DFT results

Crystal	Space group	System	measured	Functional	Remark	Highest phonon wavenumber at q = 0 (without LO–TO splitting) [cm-1]
ordered Si1.5Ge3.5C	Cm	-	-	PET-OMAD-S (machine-learned potential)	without LO-TO splitting	623
PtSi5C5Sn	P3m1	-	-	MACE-MPA-0 (machine-learned potential)	without LO-TO splitting	785
Sr2HfGeO6	Fm-3m	-	-	DFT-PBE	without LO-TO splitting	819
SnIn2Te4	-	two-dimensional (2D) nanosheet	-	PET-MAD-S 1.6 (machine-learned potential)	without LO-TO splitting	158
Mg3Mn	Pm-3m	-	-	PET-OMat-S (machine-learned potential)	without LO-TO splitting	278
BiRuO3	R3c	-	-	DFT-PBEsol	without LO-TO splitting	557
GeSi2O6	C2	-	-	DFT-r2SCAN	without LO-TO splitting	1120
ordered MnZr0.5Ti0.5O3	R3	-	-	MACE-MPA-0 (machine-learned potential)	without LO-TO splitting	715
tetragonal cesium superoxide	-	-	highest zone-centre phonon = 1136 cm⁻¹ (single crystal, Raman)	DFT-PBEsol	without LO-TO splitting	1189
NbWHf2O8	Pm	-	-	MACE-MPA-0 (machine-learned potential)	without LO-TO splitting	695
La2Ag4MgIn	P4/mmm	-	-	PET-MAD-S 1.6 (machine-learned potential)	without LO-TO splitting	164
cubic PbTiO3	Pm-3m	at 5 GPa	PbTiO3 (tetragonal, P4mm) at ambient pressure: highest zone-centre phonon = 794 cm⁻¹ (single crystal, A1(LO3) mode, Raman)	CHGNet 0.3.0 (machine-learned potential)	without LO-TO splitting	442
dibarium silicide (Ba2Si)	Fm-3m	-	-	r2SCAN+D3(BJ)	without LO-TO splitting	171
HfPtS4	P2/m	-	-	SevenNet-0+D3(BJ) (machine-learned potential)	without LO-TO splitting	340
SnSiO4	C2	on the lattice of GeSiO4	-	DFT-PBEsol	without LO-TO splitting	1113
Ba3HfSnO7	I4mm	-	-	MACE-MPA-0 (machine-learned potential)	without LO-TO splitting	625
ordered Ga0.5Al0.5As	P3m1	-	-	PET-OMAD-S (machine-learned potential)	without LO-TO splitting	348
gadolinium oxybromide (GdOBr)	P4/nmm	(001) in-plane biaxial strain of -1%	-	PBE+D3(BJ)	without LO-TO splitting	511
ordered Hf0.4Zr0.6C	R-3m	-	-	PET-OMAD-S (machine-learned potential)	without LO-TO splitting	663
ordered Cd0.5Zn0.5SnO3	R3	-	-	DFT-PBE	without LO-TO splitting	579
BiFe2AlO6	R3	-	-	MACE-MPA-0 (machine-learned potential)	without LO-TO splitting	579
NbMoCSi	Pmm2	-	-	MACE-MPA-0 (machine-learned potential)	without LO-TO splitting	360
ordered W0.5Mo0.5	Cmmm	+1.6% [001] uniaxial strain	-	DFT-PBE	without LO-TO splitting	233
Ru2Ge3	I4/mmm	-	-	MACE-MPA-0 (machine-learned potential)	without LO-TO splitting	219